Formula & Symmetry & System & Functional & Remark & Result & measured \\
\hline
trigonal ordered HgSe0.75Te0.25 & No. 156 & - & SevenNet-l3i5 (machine-learned potential) & - & elastic constant C44 9.59 GPa; Poisson's ratio (Hill average) 0.374; longitudinal speed of sound in a polycrystal 2.667 km/s; transverse speed of sound in a polycrystal 1.195 km/s; elastic Debye temperature 125.8 K & - \\
PtCu3 & Pm-3m & - & r²SCAN & - & elastic constant C44 92.32 GPa; Poisson's ratio (Hill average) 0.354; longitudinal speed of sound in a polycrystal 4.621 km/s; transverse speed of sound in a polycrystal 2.196 km/s; elastic Debye temperature 316.9 K & - \\
Sc2AlN3 & I-4m2 & - & MACE-MPA-0 (machine-learned potential) & doubtful: it relaxed to a cell whose proportions differ from the given one's by over 8% & elastic constant C44 79.09 GPa & - \\
rhombohedral ScTlSeTe & No. 160 & - & MACE-MPA-0 (machine-learned potential) & - & elastic constant C44 20.68 GPa; Poisson's ratio (Hill average) 0.249; longitudinal speed of sound in a polycrystal 3.070 km/s; transverse speed of sound in a polycrystal 1.773 km/s; elastic Debye temperature 190.0 K & - \\
Pt & - & - & PBEsol & - & elastic constant C44 74.59 GPa & C44 = 77 GPa (extrapolated to 0 K) \\
tetragonal ordered MgSe0.8Te0.2 & No. 119 & - & PET-MAD-S 1.6 (machine-learned potential) & - & elastic constant C44 24.95 GPa; Poisson's ratio (Hill average) 0.330; longitudinal speed of sound in a polycrystal 4.471 km/s; transverse speed of sound in a polycrystal 2.252 km/s; elastic Debye temperature 248.4 K & - \\
WFeCo3Cu3 & P-4m2 & - & MACE-MPA-0 (machine-learned potential) & - & elastic constant C44 113.2 GPa & - \\
tetragonal BaAl2HfO6 & No. 123 & - & MACE-MPA-0+D3(BJ) (machine-learned potential) & - & elastic constant C44 99.31 GPa; Poisson's ratio (Hill average) 0.280; longitudinal speed of sound in a polycrystal 6.570 km/s; transverse speed of sound in a polycrystal 3.629 km/s; elastic Debye temperature 547.7 K & - \\
GaP & P63mc & on the lattice of InP & GFN1-xTB (tight binding) & - & elastic constant C44 25.53 GPa; Poisson's ratio (Hill average) 0.135; longitudinal speed of sound in a polycrystal 4.625 km/s; transverse speed of sound in a polycrystal 3.003 km/s; elastic Debye temperature 328.1 K & unstrained GaP (F-43m): Poisson's ratio = 0.31 (single crystal), longitudinal speed of sound = 6.32 km/s (298 K), transverse speed of sound = 3.75 km/s; unstrained GaP (zincblende, F-43m): Debye temperature = 456 K \\
ScBiTi2O6 & R3 & - & PET-OMat-S (machine-learned potential) & - & elastic constant C44 55.57 GPa; Poisson's ratio (Hill average) 0.347; longitudinal speed of sound in a polycrystal 5.953 km/s; transverse speed of sound in a polycrystal 2.878 km/s; elastic Debye temperature 421.1 K & - \\
In5AlP6 & P3m1 & - & PET-OMat-S (machine-learned potential) & - & elastic constant C44 29.08 GPa & - \\
trigonal In3P2As & No. 156 & - & LDA & - & elastic constant C44 27.85 GPa; Poisson's ratio (Hill average) 0.294; Vickers hardness (empirical estimate) 4.799 GPa; longitudinal speed of sound in a polycrystal 4.593 km/s; transverse speed of sound in a polycrystal 2.480 km/s; elastic Debye temperature 279.0 K & - \\